C9H5N3S (P-1): calculated and measured properties

Volume. Calculations give 10.7 Å³/atom with r²SCAN+rVV10. Measurements give 11.41 Å³/atom (293 K, diffraction).